Simulation summary

* Bi2Se3 (P6_3/m, #176): r2SCAN+rVV10 average volume per atom 30.4 Å³/atom; vs measured: Bi2Se3 (R-3m): volume = 28.38 Å³/atom (diffraction)
* RhSc3B2 (P6_3/mmc, #194): r2SCAN meta-GGA average volume per atom 15.4 Å³/atom
* ZnHg2S3 (Cc, #9): r2SCAN+rVV10 average volume per atom 23.2 Å³/atom
* Cr2Sc2Ba3P2O5 (I4/mmm, #139): r2SCAN meta-GGA average volume per atom 17.4 Å³/atom
* NiTeSe5 (P1, #1): r2SCAN+rVV10 average volume per atom 26.0 Å³/atom
* Mn3LiK4H12 (Im-3m, #229): r2SCAN meta-GGA average volume per atom 12.3 Å³/atom
* In2SiS5 (P2_1/c, #14): r2SCAN+rVV10 average volume per atom 28.9 Å³/atom
* Co4Eu2GeP3 (P4mm, #99): r2SCAN meta-GGA average volume per atom 15.3 Å³/atom